First-principles data

Q: What does r2SCAN give for Cd on the Ag site (Cd_Ag) in CsAgTeS₃ (P2₁/c) (1 out of 4)?
A: The substitution energy is -0.1 eV.

Q: What does HSE12s give for the Ga-III (001) surface (film thickness 11.2 Å)?
A: The calculated band gap is 0.0 eV.
In experiments on bulk Ga (Cmce), the band gap is 0 eV (a metal, no gap).

Task: estimate the LDA result for Sc₃PtZn₃Si₂ (P-62m) (remark: doubtful: it includes the strain energy of another functional's geometry).
Answer: energy of formation -0.8 eV per atom

Task: estimate the EV93 result for the PbFCl-type HoSF (100) surface (film thickness 3.7 Å).
Answer: net moment 1.3 μB per atom

Q: What does PET-OMat-S (machine-learned potential) give for the Ti₃Au₄ (100) surface (I4/mmm) (film thickness 5.0 Å)?
A: The surface energy is 1.7 J/m².

Task: estimate the r2SCAN-L result for Pd₅Sn₂ (C2/c).
Answer: density of states within about 0.4 eV of the Fermi level 0.377 states/eV per atom

Q: What does PBEsol give for the neutral Al vacancy (V_Al) (5-fold site) in Y₄Al₄O₁₁ (Pm) (38-atom simulation cell, with respect to the elemental phases)?
A: The defect formation energy is 2.7 eV.

Q: What does PBEsol+D3 give for an ultrathin sheet of Ag₂TeI₆?
A: The electron affinity is 4.4 eV.